Computed values

Ca2CuFeO4 (space group P4/mmm) by HSE => calculated electronic band gap 0.00 eV
InGaS2, sheet, +1.5% biaxial strain in its plane by r²SCAN => calculated electronic band gap 2.04 eV
Ga6AlP2As5 (space group Cm), +0.5% uniaxial strain along [100] by HSE06@PBE (remark: doubtful: the k-mesh, or the interpolation on it, may be too coarse) => calculated electronic band gap 1.46 eV
LiBiO3 (space group R-3c) by WC => calculated electronic band gap 0.57 eV [experimental value: LiBiO3 (Pccn): optical gap = 1.63 eV (diffuse reflectance)]
Li5PS4Cl2 (space group Amm2) by HSE => calculated electronic band gap 3.96 eV
TaNb3N4 (space group C2), +2.25% shear strain between [100] and [001] by DFT-LDA (remark: doubtful: the k-points may have missed a band edge, or a crossing of bands) => calculated electronic band gap 0.33 eV
GeSi3O8 (space group Cmmm), +2.4% biaxial strain in the (001) plane by PBE0@PBE => calculated electronic band gap 6.40 eV
CdSnO2 (space group P4mm) by PBE0@PBE (remark: doubtful: the step to a band edge, which was taken from another method's bands, may not hold here) => calculated electronic band gap 1.87 eV
CSiO4 (space group Cmmm) by GGA-PBE => calculated electronic band gap 1.62 eV
Sc2AlN3 (space group I4/mmm), +2.4% biaxial strain in the (110) plane, other dimensions held by GGA-PBE => calculated electronic band gap 0.40 eV
InGaAlP3 (space group P3m1) by PBE+D3(BJ) => calculated electronic band gap 0.97 eV
chalcopyrite CdGeP2, +1.5% uniaxial strain along [100], other dimensions held by HSE06@PBE => calculated electronic band gap 1.43 eV [experimental value: unstrained CdGeP2 (I-42d): band gap = 1.8 eV]
MgZnGe2O6 (space group R3), +2.4% uniaxial strain along [11-20], other dimensions held by mBJ => calculated electronic band gap 4.64 eV
InGa4P4Sb (space group R3m), +1% uniaxial strain along [0001] by HSE => calculated electronic band gap 0.38 eV
In3AlP3As (space group P3m1) by GGA-PBEsol => calculated electronic band gap 0.57 eV
GaB3PSb2As (space group Pm) by GGA-PBEsol => calculated electronic band gap 0.00 eV